DFT results

In the lab, RbBr (Fm-3m) shows a volume of 40.65 Å³/atom (diffraction). PBE predicts that rock salt rubidium bromide has a volume of 43.3 Å³/atom.

PBE predicts that the chromium tungsten nitride CrWN2 (P-6m2) (remark: not the ground state) has a density of 11.55 g/cm³, a mean distance to the nearest neighbour of 2.125 Å, a lattice constant a of 2.835 Å, a lattice constant c of 5.450 Å and a mean distance from the Cr site to its 6 nearest neighbours of 2.121 Å.

PBE predicts that ZrTiN2O (Cc) (-3% biaxial strain in the (001) plane) has a volume of 11.4 Å³/atom.

PBE predicts that Y4Sb2S3 (P-43m) has a density of 3.762 g/cm³, a mean distance to the nearest neighbour of 2.827 Å, a lattice constant a of 6.746 Å and a mean distance from the S site to its 4 nearest neighbours of 2.868 Å.

r2SCAN predicts that the hafnium zirconium titanium nitride HfZrTiN3 (P-3m1) (P-3m1 order with 0% unlike pairs) (remark: doubtful: it includes the strain energy of another functional's geometry) has an energy relative to the P3m1 order of 2.974 meV/atom.

AM05 gives LaTi2SbO6 (Cm) a calculated band gap of 0.00 eV.

SevenNet-0 (machine-learned potential) predicts that LuTaO4 (lutetium orthotantalate) (Cmmm) (remark: without LO-TO splitting) has a highest zone-center phonon frequency of 768 cm-1.

WC gives a free-standing 2D crystal of TaS2 (tantalum disulphide) (+1.5% biaxial strain in its plane) a work function of 6.01 eV.